Relaxed structures from a DFT study of B on Ga's site in GaN (P63mc)

They can include metastable forms and reference structures, such as a clean host or a free molecule. Learned potentials proposed many of the starting structures, and made any amorphous part.

A periodic cell (BGa35N36, charge +1, net moment 1 μB), relaxed in HSE06 with forces of up to 0.12 eV/Å left:
72
Lattice="9.5516 0 0 4.7758 8.2719 0 0 0 10.3689" pbc="T T T"
Ga 3.13 1.856 0.03
Ga 6.439 1.86 0.032
Ga 4.784 4.569 0.001
Ga 11.215 4.649 0.012
Ga 7.906 4.66 0.01
Ga 6.34 7.339 0.021
Ga 12.778 7.334 0.022
Ga 9.558 7.391 0.008
B 9.56 1.36 0.172
N 9.559 1.731 1.655
N 7.96 4.578 1.944
N 11.153 4.575 1.944
N 3.186 1.822 1.963
N 6.376 1.823 1.964
N 4.779 4.572 1.954
N 6.369 7.321 1.958
N 9.556 7.344 1.957
N 12.741 7.319 1.958
Ga 9.556 3.627 2.483
Ga 1.601 0.892 2.556
Ga 4.781 0.908 2.608
Ga 7.959 0.89 2.555
Ga 3.192 3.658 2.606
Ga 6.367 3.66 2.604
Ga 4.78 6.405 2.61
Ga 7.971 6.423 2.6
Ga 11.139 6.42 2.601
N 1.586 0.922 4.509
N 7.983 0.921 4.509
N 9.558 3.654 4.461
N 7.965 6.439 4.548
N 11.155 6.439 4.548
N 4.785 0.926 4.566
N 3.192 3.665 4.553
N 6.378 3.666 4.553
N 4.786 6.427 4.558
Ga 11.146 4.592 5.148
Ga 3.176 1.828 5.198
Ga 6.392 1.829 5.198
Ga 9.56 1.842 5.162
Ga 4.784 4.587 5.187
Ga 7.973 4.594 5.152
Ga 6.37 7.362 5.187
Ga 9.559 7.355 5.187
Ga 12.751 7.361 5.186
N 9.554 1.876 7.116
N 4.777 4.586 7.138
N 7.953 4.62 7.114
N 11.155 4.619 7.111
N 9.555 7.367 7.14
N 3.156 1.822 7.178
N 6.403 1.824 7.179
N 6.353 7.39 7.157
N 12.756 7.386 7.156
Ga 9.554 3.709 7.703
Ga 1.534 0.947 7.829
Ga 4.78 0.927 7.793
Ga 8.024 0.944 7.826
Ga 3.179 3.678 7.764
Ga 6.376 3.68 7.765
Ga 4.78 6.423 7.77
Ga 7.955 6.463 7.756
Ga 11.154 6.46 7.755
N 9.558 3.983 9.63
N 3.183 3.668 9.722
N 6.388 3.673 9.723
N 4.785 6.407 9.728
N 7.949 6.501 9.72
N 11.166 6.495 9.719
N 4.787 0.96 9.751
N 1.332 1.013 9.858
N 8.232 1.008 9.856

A periodic cell (BGa35N36, charge +1, net moment 1 μB), relaxed in HSE06 with forces of up to 0.12 eV/Å left:
72
Lattice="9.5516 0 0 4.7758 8.2719 0 0 0 10.3689" pbc="T T T"
Ga 3.188 1.881 0.023
Ga 6.303 1.868 0.009
Ga 7.981 4.54 0.034
Ga 4.809 4.615 0.002
Ga 11.185 4.575 0.02
Ga 9.531 7.34 0.009
Ga 12.727 7.275 0.006
Ga 6.334 7.399 0.033
B 9.968 2.082 0.178
N 9.647 1.892 1.655
N 6.386 1.852 1.942
N 12.759 7.356 1.939
N 3.216 1.854 1.959
N 4.797 4.605 1.954
N 7.977 4.6 1.966
N 11.177 4.611 1.956
N 6.382 7.362 1.966
N 9.564 7.357 1.957
Ga 8.002 0.94 2.485
Ga 1.621 0.929 2.556
Ga 4.796 0.917 2.602
Ga 3.211 3.689 2.613
Ga 6.383 3.688 2.606
Ga 9.578 3.694 2.554
Ga 4.795 6.437 2.605
Ga 7.974 6.44 2.608
Ga 11.155 6.447 2.601
N 1.592 0.933 4.51
N 4.781 0.923 4.549
N 7.989 0.934 4.46
N 9.566 3.666 4.507
N 11.151 6.433 4.548
N 3.199 3.682 4.561
N 6.389 3.688 4.553
N 4.799 6.443 4.552
N 7.965 6.434 4.566
Ga 6.384 1.842 5.147
Ga 12.748 7.362 5.144
Ga 3.184 1.842 5.187
Ga 9.557 1.84 5.162
Ga 4.793 4.603 5.188
Ga 7.987 4.591 5.201
Ga 11.148 4.59 5.185
Ga 6.379 7.375 5.201
Ga 9.559 7.356 5.187
N 6.342 1.834 7.107
N 9.518 1.814 7.116
N 4.783 4.596 7.139
N 9.542 7.343 7.14
N 12.722 7.326 7.104
N 3.147 1.833 7.157
N 7.992 4.572 7.182
N 11.124 4.561 7.154
N 6.366 7.387 7.183
Ga 7.928 0.896 7.696
Ga 4.751 0.911 7.754
Ga 1.539 0.96 7.829
Ga 9.565 3.605 7.827
Ga 3.192 3.679 7.772
Ga 6.371 3.668 7.763
Ga 4.772 6.435 7.763
Ga 7.955 6.428 7.791
Ga 11.127 6.411 7.753
N 7.706 0.769 9.623
N 4.725 0.908 9.72
N 3.218 3.693 9.729
N 6.388 3.675 9.72
N 11.107 6.391 9.719
N 4.788 6.451 9.721
N 7.938 6.418 9.751
N 1.385 1.11 9.857
N 9.616 3.4 9.855

A periodic cell (BGa35N36, charge +1, net moment 1 μB), relaxed in DD-RSH-CAM with forces of up to 0.18 eV/Å left:
72
Lattice="9.5516 0 0 4.7758 8.2719 0 0 0 10.3689" pbc="T T T"
Ga 3.13 1.857 0.031
Ga 6.44 1.861 0.033
Ga 4.783 4.569 0.001
Ga 7.901 4.662 0.012
Ga 11.219 4.652 0.013
Ga 6.339 7.337 0.021
Ga 12.779 7.332 0.022
Ga 9.558 7.392 0.008
B 9.56 1.355 0.175
N 9.559 1.73 1.656
N 7.959 4.577 1.945
N 11.153 4.575 1.945
N 3.186 1.822 1.964
N 6.376 1.823 1.966
N 4.779 4.57 1.955
N 6.369 7.319 1.958
N 9.556 7.344 1.958
N 12.741 7.316 1.958
Ga 9.556 3.627 2.483
Ga 1.603 0.89 2.554
Ga 4.781 0.908 2.608
Ga 7.958 0.887 2.552
Ga 3.192 3.657 2.606
Ga 6.367 3.66 2.605
Ga 4.78 6.403 2.61
Ga 7.972 6.423 2.6
Ga 11.138 6.42 2.6
N 1.586 0.922 4.508
N 7.983 0.921 4.508
N 9.558 3.654 4.461
N 7.965 6.439 4.548
N 11.155 6.439 4.549
N 4.785 0.926 4.567
N 3.192 3.665 4.554
N 6.379 3.666 4.554
N 4.786 6.427 4.559
Ga 11.146 4.592 5.147
Ga 3.176 1.828 5.197
Ga 6.393 1.829 5.197
Ga 9.56 1.842 5.161
Ga 4.784 4.587 5.186
Ga 7.972 4.594 5.152
Ga 6.37 7.362 5.186
Ga 9.56 7.355 5.187
Ga 12.751 7.36 5.184
N 9.553 1.877 7.116
N 4.777 4.586 7.138
N 7.952 4.621 7.114
N 11.156 4.62 7.11
N 9.555 7.368 7.14
N 3.156 1.822 7.179
N 6.403 1.824 7.18
N 6.352 7.39 7.157
N 12.756 7.386 7.156
Ga 9.554 3.711 7.697
Ga 1.532 0.948 7.828
Ga 4.78 0.928 7.792
Ga 8.025 0.944 7.825
Ga 3.179 3.678 7.763
Ga 6.376 3.68 7.765
Ga 4.78 6.423 7.77
Ga 7.955 6.465 7.755
Ga 11.154 6.462 7.754
N 9.557 3.993 9.627
N 3.183 3.668 9.722
N 6.388 3.673 9.723
N 4.785 6.406 9.728
N 7.949 6.501 9.72
N 11.166 6.496 9.719
N 4.787 0.96 9.752
N 1.331 1.012 9.86
N 8.233 1.007 9.858

A periodic cell (BGa35N36, charge +1, net moment 1 μB), relaxed in DD-RSH-CAM with forces of up to 0.14 eV/Å left:
72
Lattice="9.5516 0 0 4.7758 8.2719 0 0 0 10.3689" pbc="T T T"
Ga 3.189 1.882 0.022
Ga 6.298 1.871 0.011
Ga 7.98 4.539 0.035
Ga 4.809 4.615 0.002
Ga 11.186 4.575 0.02
Ga 9.53 7.34 0.009
Ga 12.727 7.269 0.008
Ga 6.333 7.399 0.035
B 9.972 2.084 0.181
N 9.648 1.892 1.656
N 6.386 1.853 1.943
N 12.759 7.356 1.94
N 3.217 1.855 1.959
N 4.798 4.605 1.955
N 7.977 4.6 1.968
N 11.179 4.612 1.956
N 6.382 7.362 1.968
N 9.564 7.357 1.958
Ga 8.001 0.939 2.484
Ga 1.624 0.93 2.554
Ga 4.796 0.917 2.601
Ga 3.212 3.69 2.612
Ga 6.383 3.689 2.605
Ga 9.58 3.696 2.552
Ga 4.796 6.437 2.605
Ga 7.974 6.44 2.608
Ga 11.155 6.447 2.601
N 1.593 0.933 4.51
N 4.782 0.923 4.549
N 7.99 0.935 4.46
N 9.566 3.666 4.507
N 11.151 6.434 4.549
N 3.2 3.683 4.562
N 6.39 3.689 4.553
N 4.799 6.443 4.553
N 7.965 6.434 4.567
Ga 6.383 1.842 5.146
Ga 12.748 7.361 5.144
Ga 3.184 1.842 5.186
Ga 9.557 1.84 5.161
Ga 4.793 4.603 5.187
Ga 7.988 4.591 5.201
Ga 11.148 4.59 5.184
Ga 6.38 7.375 5.201
Ga 9.559 7.356 5.187
N 6.34 1.834 7.107
N 9.518 1.814 7.115
N 4.783 4.596 7.139
N 9.541 7.343 7.141
N 12.721 7.325 7.104
N 3.146 1.833 7.158
N 7.992 4.572 7.184
N 11.124 4.56 7.154
N 6.366 7.387 7.184
Ga 7.927 0.896 7.688
Ga 4.75 0.91 7.753
Ga 1.539 0.962 7.829
Ga 9.566 3.603 7.826
Ga 3.192 3.679 7.772
Ga 6.37 3.668 7.762
Ga 4.772 6.435 7.762
Ga 7.955 6.428 7.791
Ga 11.126 6.41 7.753
N 7.697 0.764 9.62
N 4.725 0.907 9.72
N 3.219 3.693 9.729
N 6.388 3.676 9.72
N 11.106 6.391 9.719
N 4.789 6.451 9.721
N 7.938 6.418 9.752
N 1.386 1.112 9.859
N 9.617 3.4 9.857

A periodic cell (BGa35N36, charge +1, atomic moments summing to 0.7 μB), relaxed in HSE06 with forces of up to 0.13 eV/Å left:
72
Lattice="9.5516 0 0 4.7758 8.2719 0 0 0 10.3689" pbc="T T T"
Ga 3.131 1.857 0.031
Ga 6.439 1.861 0.033
Ga 4.783 4.57 0.002
Ga 11.214 4.649 0.011
Ga 7.906 4.659 0.009
Ga 6.341 7.338 0.022
Ga 12.778 7.333 0.023
Ga 9.558 7.391 0.01
B 9.561 1.361 0.169
N 9.559 1.732 1.653
N 7.959 4.579 1.943
N 11.154 4.576 1.943
N 3.187 1.823 1.965
N 6.376 1.824 1.966
N 4.779 4.572 1.955
N 6.37 7.322 1.959
N 9.556 7.344 1.959
N 12.741 7.319 1.959
Ga 9.556 3.629 2.481
Ga 1.602 0.893 2.556
Ga 4.781 0.908 2.61
Ga 7.959 0.89 2.554
Ga 3.193 3.658 2.606
Ga 6.367 3.661 2.605
Ga 4.78 6.405 2.611
Ga 7.971 6.423 2.601
Ga 11.139 6.421 2.601
N 1.586 0.922 4.509
N 7.982 0.921 4.509
N 9.558 3.654 4.459
N 7.965 6.439 4.548
N 11.155 6.439 4.549
N 4.785 0.925 4.567
N 3.192 3.665 4.554
N 6.378 3.667 4.554
N 4.786 6.428 4.559
Ga 11.146 4.591 5.147
Ga 3.177 1.828 5.198
Ga 6.392 1.829 5.198
Ga 9.559 1.842 5.16
Ga 4.784 4.587 5.187
Ga 7.973 4.593 5.152
Ga 6.37 7.362 5.187
Ga 9.559 7.355 5.188
Ga 12.75 7.36 5.186
N 9.554 1.876 7.114
N 4.777 4.586 7.138
N 7.953 4.619 7.114
N 11.155 4.619 7.111
N 9.555 7.367 7.141
N 3.158 1.823 7.179
N 6.402 1.824 7.18
N 6.353 7.388 7.158
N 12.755 7.385 7.157
Ga 9.554 3.708 7.703
Ga 1.534 0.947 7.825
Ga 4.78 0.926 7.793
Ga 8.024 0.944 7.823
Ga 3.18 3.678 7.764
Ga 6.376 3.68 7.765
Ga 4.779 6.423 7.77
Ga 7.955 6.462 7.756
Ga 11.153 6.459 7.755
N 9.558 3.982 9.629
N 3.183 3.669 9.722
N 6.388 3.674 9.723
N 4.785 6.408 9.728
N 7.949 6.501 9.72
N 11.166 6.496 9.72
N 4.787 0.959 9.752
N 1.333 1.013 9.855
N 8.232 1.009 9.853

A periodic cell (BGa35N36, charge +1, atomic moments summing to 0.7 μB), relaxed in HSE06 with forces of up to 0.14 eV/Å left:
72
Lattice="9.5516 0 0 4.7758 8.2719 0 0 0 10.3689" pbc="T T T"
Ga 3.189 1.881 0.024
Ga 6.304 1.868 0.009
Ga 7.98 4.54 0.035
Ga 4.809 4.615 0.003
Ga 11.185 4.575 0.021
Ga 9.532 7.34 0.01
Ga 12.728 7.276 0.006
Ga 6.334 7.398 0.034
B 9.967 2.081 0.176
N 9.646 1.891 1.654
N 6.385 1.853 1.942
N 12.759 7.355 1.939
N 3.215 1.853 1.96
N 4.797 4.604 1.956
N 7.977 4.6 1.968
N 11.177 4.611 1.957
N 6.382 7.362 1.968
N 9.565 7.357 1.958
Ga 8 0.939 2.482
Ga 1.621 0.929 2.556
Ga 4.796 0.917 2.602
Ga 3.21 3.689 2.614
Ga 6.382 3.688 2.606
Ga 9.578 3.694 2.554
Ga 4.795 6.436 2.605
Ga 7.974 6.44 2.609
Ga 11.155 6.447 2.602
N 1.592 0.933 4.51
N 4.781 0.923 4.549
N 7.989 0.934 4.458
N 9.566 3.666 4.508
N 11.15 6.434 4.549
N 3.199 3.682 4.562
N 6.389 3.688 4.553
N 4.799 6.442 4.553
N 7.965 6.434 4.567
Ga 6.383 1.842 5.146
Ga 12.748 7.361 5.144
Ga 3.184 1.842 5.188
Ga 9.556 1.839 5.16
Ga 4.792 4.603 5.188
Ga 7.987 4.591 5.201
Ga 11.148 4.59 5.185
Ga 6.379 7.374 5.201
Ga 9.559 7.356 5.188
N 6.342 1.834 7.107
N 9.519 1.814 7.114
N 4.783 4.596 7.139
N 9.542 7.344 7.142
N 12.722 7.327 7.104
N 3.148 1.834 7.158
N 7.991 4.573 7.183
N 11.126 4.562 7.155
N 6.366 7.386 7.183
Ga 7.929 0.897 7.695
Ga 4.752 0.911 7.754
Ga 1.54 0.961 7.826
Ga 9.565 3.605 7.823
Ga 3.193 3.679 7.772
Ga 6.37 3.668 7.763
Ga 4.772 6.435 7.763
Ga 7.956 6.428 7.791
Ga 11.128 6.412 7.753
N 7.707 0.77 9.622
N 4.725 0.908 9.72
N 3.218 3.692 9.729
N 6.388 3.675 9.721
N 11.107 6.391 9.72
N 4.788 6.451 9.721
N 7.939 6.419 9.752
N 1.385 1.11 9.854
N 9.616 3.4 9.852

A periodic cell (BGa35N36, charge +1, atomic moments summing to 0.7 μB), relaxed in DD-RSH-CAM with forces of up to 0.21 eV/Å left:
72
Lattice="9.5516 0 0 4.7758 8.2719 0 0 0 10.3689" pbc="T T T"
Ga 3.133 1.865 0.025
Ga 6.434 1.865 0.023
Ga 4.784 4.566 0.006
Ga 7.902 4.663 0
Ga 11.216 4.653 0.004
Ga 6.339 7.333 0.015
Ga 12.78 7.329 0.018
Ga 9.559 7.383 0.01
B 9.561 1.355 0.176
N 9.558 1.734 1.654
N 7.954 4.577 1.936
N 11.155 4.574 1.941
N 3.189 1.825 1.962
N 6.371 1.825 1.96
N 4.779 4.571 1.965
N 6.368 7.313 1.957
N 9.554 7.341 1.964
N 12.74 7.312 1.959
Ga 1.602 0.89 2.532
Ga 7.957 0.889 2.532
Ga 9.554 3.636 2.484
Ga 4.78 0.908 2.615
Ga 3.19 3.658 2.618
Ga 6.369 3.659 2.615
Ga 4.78 6.405 2.628
Ga 7.97 6.418 2.609
Ga 11.138 6.417 2.61
N 1.588 0.924 4.497
N 7.985 0.923 4.498
N 9.562 3.654 4.465
N 4.787 0.928 4.57
N 3.196 3.664 4.563
N 6.378 3.664 4.561
N 4.787 6.43 4.572
N 7.967 6.443 4.556
N 11.158 6.441 4.557
Ga 3.176 1.825 5.197
Ga 6.397 1.825 5.196
Ga 9.562 1.838 5.164
Ga 4.787 4.587 5.191
Ga 7.972 4.594 5.152
Ga 11.151 4.593 5.156
Ga 6.372 7.37 5.189
Ga 9.562 7.36 5.189
Ga 12.752 7.369 5.19
N 9.554 1.873 7.119
N 4.777 4.585 7.14
N 7.951 4.619 7.104
N 11.153 4.617 7.107
N 9.553 7.369 7.141
N 3.153 1.818 7.185
N 6.405 1.818 7.185
N 6.353 7.393 7.161
N 12.753 7.391 7.162
Ga 9.551 3.711 7.681
Ga 7.954 6.459 7.742
Ga 11.151 6.458 7.741
Ga 1.53 0.948 7.845
Ga 4.779 0.925 7.802
Ga 8.028 0.945 7.845
Ga 3.177 3.678 7.752
Ga 6.378 3.678 7.752
Ga 4.778 6.424 7.764
N 9.557 3.992 9.616
N 3.183 3.673 9.715
N 6.386 3.675 9.715
N 4.785 6.402 9.725
N 7.948 6.504 9.713
N 11.169 6.499 9.713
N 4.784 0.953 9.757
N 1.335 1.013 9.868
N 8.232 1.006 9.867

A periodic cell (BGa35N36, charge +1, atomic moments summing to 0.7 μB), relaxed in DD-RSH-CAM:
72
Lattice="9.5516 0 0 4.7758 8.2719 0 0 0 10.3689" pbc="T T T"
Ga 3.193 1.885 0.017
Ga 6.296 1.87 0.004
Ga 7.975 4.54 0.021
Ga 4.811 4.614 0.006
Ga 11.19 4.577 0.019
Ga 9.539 7.343 0.009
Ga 12.726 7.27 0.005
Ga 6.328 7.393 0.019
B 9.973 2.082 0.181
N 9.643 1.889 1.654
N 6.383 1.853 1.942
N 12.758 7.353 1.942
N 3.218 1.855 1.958
N 4.796 4.603 1.964
N 7.97 4.6 1.958
N 11.179 4.611 1.96
N 6.38 7.355 1.956
N 9.562 7.356 1.964
Ga 1.621 0.924 2.531
Ga 7.996 0.937 2.489
Ga 9.573 3.695 2.533
Ga 4.795 0.918 2.609
Ga 3.209 3.687 2.628
Ga 6.383 3.686 2.617
Ga 4.795 6.437 2.616
Ga 7.969 6.437 2.612
Ga 11.155 6.446 2.61
N 1.594 0.936 4.495
N 7.992 0.935 4.469
N 9.569 3.667 4.497
N 4.781 0.925 4.556
N 3.2 3.684 4.573
N 6.391 3.69 4.561
N 4.8 6.444 4.561
N 7.967 6.436 4.567
N 11.152 6.432 4.557
Ga 3.179 1.841 5.189
Ga 6.383 1.843 5.155
Ga 9.565 1.844 5.164
Ga 4.795 4.605 5.19
Ga 7.993 4.592 5.194
Ga 11.145 4.587 5.191
Ga 6.383 7.381 5.192
Ga 9.559 7.355 5.188
Ga 12.749 7.361 5.156
N 6.345 1.833 7.104
N 9.519 1.816 7.12
N 4.785 4.597 7.139
N 9.539 7.343 7.14
N 12.722 7.33 7.105
N 3.143 1.83 7.161
N 7.994 4.572 7.182
N 11.119 4.559 7.163
N 6.368 7.389 7.181
Ga 4.753 0.911 7.741
Ga 7.928 0.898 7.688
Ga 11.127 6.414 7.742
Ga 1.536 0.96 7.842
Ga 9.561 3.603 7.843
Ga 3.193 3.678 7.763
Ga 6.372 3.667 7.751
Ga 4.772 6.438 7.751
Ga 7.955 6.428 7.798
N 7.702 0.767 9.621
N 4.722 0.908 9.713
N 3.221 3.696 9.723
N 6.384 3.674 9.714
N 4.783 6.447 9.714
N 11.108 6.388 9.714
N 7.945 6.423 9.755
N 1.39 1.112 9.863
N 9.62 3.401 9.864
